At the LDA+SOC level, MnCu2Ga [Fm-3m] (started as I4/mmm) shows a net moment of 0.9 μB/atom.
At the MACE-MPA-0 (machine-learned potential) level, SrMg₂Cd₆ [#71] shows a volume of 25 Å³/atom.
At the RPA@r2SCAN level, KTlBiH [#156] shows an energy of formation of -0.1 eV/atom.
According to DFT-LDA, Fe₄Cd₃Ge [#123] has a net moment of 0.9 μB/atom.
According to DFT (r2SCAN), hafnium nitride [#189] (+3% biaxial strain parallel to (0001)) has an energy relative to the unstrained cell of 34.44 meV/atom and a mean in-plane stress, positive in tension of 14.05 GPa.
At the r2SCAN+rVV10 level, Ge3SSe2Te3 [P3m1] shows an energy of formation of 0.0 eV/atom.
At the DFT (r2SCAN) level, AgIn₃As₂Te₂ [#115] (shear strain of +1.5% between the [001] and [100] directions) shows a mean distance to the nearest neighbour of 2.701 Å, a shortest distance from Te to its first shell of neighbours of 2.767 Å and a longest distance from Te to its first shell of neighbours of 2.818 Å.
At the DFT (PBEsol) level, Na₂CoSnSe₄ [#82] (remark: doubtful) shows a mean electron mass of 1.21 m_e.
According to MACE-MPA-0 (machine-learned potential), RhSn2 [Pnma] has a lowest optical phonon at the zone centre (negative if imaginary) of 44.85 cm⁻¹.
According to DFT (PBEsol), Sr₂Mn₂OSe₂F₂ [#139] (ferromagnetic (101) sheets with alternating magnetization) has a volume of 17 Å³/atom.
According to hybrid DFT (HSE06), Nb₇W [#139] has a theoretical band gap of 0.0 eV.
According to DFT (PBEsol), Na4HClBr2 [P2/m] has an energy of formation of -1.3 eV/atom.
According to DFT (PBEsol), InTaO4 [Cmcm] has a volume of 15 Å³/atom. In the lab, InTaO4 (P2/c) shows a volume of 11.98 Å³/atom (diffraction).
According to DFT (r2SCAN), MoNbCN [#12] has a mean distance from the Mo site to its 6 nearest neighbours of 2.228 Å.
At the DFT (PBEsol) level, La₂SbSe [#166] shows a density of states within about 0.4 eV of the Fermi level of 0.448 states/eV per atom.
At the mBEEF level, Pt3PdIn2 [P4/mmm] shows a volume of 16 Å³/atom.
According to MACE-MPA-0 (machine-learned potential), Sc₃CoCu₂ [#123] (remark: without LO-TO splitting) has a top optical phonon of 201 cm-1.
According to MACE-MPA-0 (machine-learned potential), Mn₂BiSb₃ [#42] has a shear modulus (Hill average) of 22.71 GPa, a Young's modulus (Hill average) of 58.85 GPa, a Poisson's ratio (Hill average) of 0.296, a longitudinal speed of sound in a polycrystal of 3.001 km/s, a transverse speed of sound in a polycrystal of 1.616 km/s and an elastic Debye temperature of 192.4 K.
According to DFT (r2SCAN), Sc5Ga4 [C2/m] (on the lattice of Sc5Pb4) has a mean distance to the nearest neighbour of 2.885 Å and a mean distance from the Ga site to its 12 nearest neighbours of 3.312 Å.
At the MACE-MPA-0 (machine-learned potential) level, TiCoCu [#129] shows a bulk modulus of 149 GPa.
At the DFT-LDA level, Nb2CSe2 [R-3m] (+1% biaxial strain in the (0001) plane) (remark: doubtful: the average over energy may be far from the value at the Fermi level itself, and can even change the other way) shows a density of states within about 0.2 eV of the Fermi level of 0.244 states/eV per atom.
According to rMS-RPBEl, Pd₂CuAl [#123] has a theoretical band gap of 0.0 eV.
At the DFT (r2SCAN) level, Nb2Fe3Ni4 [C2/m] (remark: doubtful: it includes the strain energy of another functional's geometry) shows an energy of formation of 0.0 eV/atom.
According to HISS, MgTaAu₆ [#123] has a density of states within about 0.2 eV of the Fermi level of 0.354 states/eV per atom, a shear modulus (Hill average) of 35.48 GPa, a Young's modulus (Hill average) of 98.36 GPa, an elastic constant C11 of 172.1 GPa, an elastic constant C12 of 135.2 GPa and an elastic constant C13 of 127.6 GPa.